Calculations on HfV₂Se₆ in C2/m, monoclinic (at the lattice parameters of HfPt₂Se₆) with r2SCAN+rVV10 yield a DOS near EF (about ±0.2 eV) of 0.581 states/eV per atom, a spin polarization P close to the Fermi level of 73.10 % and a maximum local spin moment of 1.515 μB.
Calculations on Al3W3Mo2 in Cmm2 with r2SCAN+SOC yield a DOS near EF (about ±0.2 eV) of 0.408 states/eV per atom.
Calculations on ordered CdGe₀.₅Si₀.₅As₂ in I4̄2m, tetragonal with DFT-HSE06 yield a calculated band-gap energy of 0.00 eV.
Calculations on Cs2NaLaF6 in I4/m (on the lattice of Rb2NaLaF6) with DFT-PBEsol yield a c33 of 63.01 GPa, a c44 of 12.03 GPa, a Poisson's ratio (Voigt–Reuss–Hill average) of 0.339, a longitudinal sound velocity vl (polycrystalline) of 3.719 km/s, a transverse wave speed cT in a polycrystalline solid of 1.835 km/s and a θD from the mean sound velocity of 231.8 K.
With DFT-PBEsol, we obtain for Nb4ReMo in Cmmm (at 1.5 GPa) a DOS near EF (about ±0.2 eV) of 0.560 states/eV per atom.
With EAM (force field), we obtain for Cu an average volume per atom of 11.8 A^3/atom. In experiments on it, the volume is 11.49 Å³/atom (180 K, diffraction).
With MS-B86bl, we obtain for In₅AlN₃As₃ in P3m1, trigonal (at the lattice parameters of In₅AlN₃P₃) a DOS near EF (about ±0.4 eV) of 0.080 states/eV per atom.
Calculations on FeV2S6 in C2/m (+2% uniaxial strain along [010]) with optPBE-vdW yield a calculated band-gap energy of 0.00 eV.
With DFT-HSE06, we obtain for LiTlTiF₆ in P312, trigonal (+3% (0001) biaxial strain) a calculated minimum vertical band gap of 5.174 eV, a strain energy per atom of 3.661 meV atom⁻¹ and an average in-plane stress (tensile positive) of 1.501 GPa.
Calculations on MnFe3Co2Ni2 in Amm2 with MEAM (force field) (remark: without LO-TO splitting) yield a highest phonon wavenumber at q = 0 (without LO–TO splitting) of 280 cm⁻¹.
With DFT-r2SCAN, we obtain for ScFeCo in Imma, orthorhombic (remark: doubtful) a unit cell dimension c of 6.794 Å.
With MVS, we obtain for Co₂AuSn in P4/mmm, tetragonal (+2% (100) biaxial strain, out-of-plane dimension fixed) a calculated band-gap energy of 0.00 eV.
Calculations on Nb₂Ga in I4/mmm, tetragonal (at the lattice parameters of Nb₂Sn) with MS0 yield a DOS near EF (about ±0.2 eV) of 1.064 states/eV per atom and an average electron speed at the Fermi level of 2.548 10⁵ m/s.
With PET-OMAD-S (machine-learned potential), we obtain for Ag2CuS2 in P21/c a K0 of 75 GPa.
With MACE-MPA-0+D3(BJ) (machine-learned potential), we obtain for MgGeO₃ in P2₁/m, monoclinic (ε_[010] = +1.5%, uniaxial) an average volume per atom of 12.4 A^3/atom. As measured, unstrained MgGeO3 (C2/c) has a volume of 10.88 Å³/atom (293 K, diffraction).
With PET-MAD-S 1.6 (machine-learned potential), we obtain for β-MoB in Cmcm, orthorhombic (ε_[010] = +1.6%, uniaxial) a strain energy per atom of 2.595 meV atom⁻¹ and a uniaxial stress (+ tensile, − compressive) of 4.862 GPa.
With SOGGA, we obtain for Ta2WMoSe8 in P-6m2 (remark: doubtful: it includes the strain energy of another functional's geometry) a ΔEf of -0.72 eV/atom.
With DFT-PBEsol, we obtain for Ba₃Sc₂Cu₂O₅S₂ in I4/mmm, tetragonal (-1% (110) biaxial strain) an average volume per atom of 15.9 A^3/atom.
Calculations on Ag₂ZnSnS₄ in Ama2, orthorhombic with evGW0@r2SCAN yield a calculated minimum vertical band gap of 0.986 eV.
With DFT-r2SCAN, we obtain for Zr₂PtNiSi₄ in Cmc2₁, orthorhombic (+2.25% (001) biaxial strain) an average volume per atom of 16.2 A^3/atom.
Calculations on Ga₄N₂PAs in P3m1, trigonal (P3m1 ordering, 10% unlike pairs) with revTPSS yield a DOS near EF (about ±0.4 eV) of 0.071 states/eV per atom.
Calculations on MgZrZn in P4/nmm, tetragonal with DFT-r2SCAN yield a unit-cell edge length a of 3.121 Å, a unit cell dimension c of 12.01 Å, a theoretical density of 5.133 g/cc and a ⟨dNN⟩ of 2.855 Å.
With MACE-MPA-0 (machine-learned potential), we obtain for ordered PbHf₀.₂₅Zr₀.₇₅S₃ in Pm, monoclinic an average volume per atom of 24.7 A^3/atom.
With vdW-DF3-opt2, we obtain for ZrNb₂WS₈ in P3m1, trigonal a DOS near EF (about ±0.4 eV) of 0.461 states/eV per atom.